Computed values

We ran revPBE+D3 on AuITe (No. 14) and found that its lattice constant a is 6.764 Å, its lattice constant b is 7.348 Å, its lattice constant c is 7.483 Å and its cell angle β is 104.90 degrees. In experiments on AuITe (P21/c), a = 7.313, b = 7.624, c = 7.255 Å (crystal structure determination, on the paper's own axes).